DFT results

With PET-OMat-S (machine-learned potential), we obtain for InMgCa [I4/mmm] an elastic constant C44 of 19.76 GPa, a Poisson's ratio (Hill) of 0.271, a longitudinal sound speed in the polycrystalline material of 3.956 km/s, a transverse acoustic velocity vT in polycrystalline form of 2.219 km/s and a θD from elastic constants of 240.6 K. Calculations on RhFeHf2 [P4/mmm] with PET-OMat-S (machine-learned potential) yield an elastic constant C44 of 58.89 GPa, a Poisson's ratio (Hill) of 0.370, a longitudinal sound speed in the polycrystalline material of 4.210 km/s, a transverse acoustic velocity vT in polycrystalline form of 1.915 km/s and a θD from elastic constants of 252.5 K. With SevenNet-0 (machine-learned potential), we obtain for NiRh2Zn3 [P4/mmm] an elastic constant C44 of 80.76 GPa, a Poisson's ratio (Hill) of 0.356, a longitudinal sound speed in the polycrystalline material of 5.150 km/s, a transverse acoustic velocity vT in polycrystalline form of 2.434 km/s and a θD from elastic constants of 342.8 K. Calculations on Cs2AgBiBr6 [Fm-3m] with GGA-PBEsol yield an elastic constant C44 of 7.28 GPa, a Poisson's ratio (Hill) of 0.340, a longitudinal sound speed in the polycrystalline material of 2.806 km/s, a transverse acoustic velocity vT in polycrystalline form of 1.380 km/s and a θD from elastic constants of 141.0 K. In experiments on it, the C44 is 8.56 GPa (single crystal, inelastic X-ray scattering). With PET-OMAD-S (machine-learned potential), we obtain for CuPd2Sc [P4/mmm] an elastic constant C44 of 74.77 GPa, a Poisson's ratio (Hill) of 0.302, a longitudinal sound speed in the polycrystalline material of 5.037 km/s, a transverse acoustic velocity vT in polycrystalline form of 2.684 km/s and a θD from elastic constants of 364.6 K. With r²SCAN, we obtain for ordered HgS0.5Te0.5 [I-42d] an elastic constant C44 of 22.05 GPa, a Poisson's ratio (Hill) of 0.367, a longitudinal sound speed in the polycrystalline material of 2.962 km/s, a transverse acoustic velocity vT in polycrystalline form of 1.359 km/s and a θD from elastic constants of 145.9 K. With PET-MAD-S 1.6 (machine-learned potential), we obtain for GaZnTiHf [I-4m2] an elastic constant C44 of 92.34 GPa, a Poisson's ratio (Hill) of 0.268, a longitudinal sound speed in the polycrystalline material of 4.585 km/s, a transverse acoustic velocity vT in polycrystalline form of 2.580 km/s and a θD from elastic constants of 335.4 K. With PET-OMat-S (machine-learned potential), we obtain for SnCu4As10 [R3m] an elastic constant C44 of 20.55 GPa, a Poisson's ratio (Hill) of 0.141, a longitudinal sound speed in the polycrystalline material of 3.297 km/s, a transverse acoustic velocity vT in polycrystalline form of 2.131 km/s and a θD from elastic constants of 244.1 K. Calculations on GaIn6PAs6 [R3m] with PET-OMAD-S (machine-learned potential) yield an elastic constant C44 of 22.04 GPa, a Poisson's ratio (Hill) of 0.300, a Vickers hardness (empirical model) of 3.845 GPa, a longitudinal sound speed in the polycrystalline material of 4.056 km/s, a transverse acoustic velocity vT in polycrystalline form of 2.166 km/s and a θD from elastic constants of 239.9 K. Calculations on Y2InSc2N5 [I4mm] with PET-OMAD-S (machine-learned potential) yield an elastic constant C44 of 113.9 GPa, a Poisson's ratio (Hill) of 0.226, a longitudinal sound speed in the polycrystalline material of 7.389 km/s, a transverse acoustic velocity vT in polycrystalline form of 4.394 km/s and a θD from elastic constants of 619.8 K. With PET-MAD-S 1.6 (machine-learned potential), we obtain for ordered BaAl2Si1.5Ge0.5 [P-4m2] an elastic constant C44 of 43.70 GPa, a Poisson's ratio (Hill) of 0.299, a longitudinal sound speed in the polycrystalline material of 4.948 km/s, a transverse acoustic velocity vT in polycrystalline form of 2.650 km/s and a θD from elastic constants of 315.0 K. With PET-MAD-S 1.6 (machine-learned potential), we obtain for LaSn2 [P-3m1] (remark: doubtful: it relaxed to a cell whose proportions differ from the given one's by over 8%) an elastic constant C44 of 27.01 GPa, a Poisson's ratio (Hill) of 0.382, a longitudinal sound speed in the polycrystalline material of 3.426 km/s, a transverse acoustic velocity vT in polycrystalline form of 1.500 km/s and a θD from elastic constants of 161.8 K. Calculations on cristobalite-type BPO4 (pressurized to 12 GPa) with PET-OMAD-S (machine-learned potential) yield an elastic constant C44 of 94.51 GPa, a Poisson's ratio (Hill) of 0.222, a longitudinal sound speed in the polycrystalline material of 7.728 km/s, a transverse acoustic velocity vT in polycrystalline form of 4.621 km/s and a θD from elastic constants of 731.1 K. With rVV10, we obtain for WHfS2Te2 [P-6m2] an elastic constant C44 of 9.53 GPa and a Poisson's ratio (Hill) of 0.276. With MACE-MPA-0 (machine-learned potential), we obtain for Ti2V3Mn [R-3m] an elastic constant C44 of 64.07 GPa, a Poisson's ratio (Hill) of 0.320, a longitudinal sound speed in the polycrystalline material of 6.405 km/s, a transverse acoustic velocity vT in polycrystalline form of 3.298 km/s and a θD from elastic constants of 452.1 K. Calculations on ScPd2Ga [P63/mmc] with MACE-MPA-0 (machine-learned potential) yield an elastic constant C44 of 28.59 GPa, a Poisson's ratio (Hill) of 0.354, a longitudinal sound speed in the polycrystalline material of 4.538 km/s, a transverse acoustic velocity vT in polycrystalline form of 2.157 km/s and a θD from elastic constants of 277.8 K.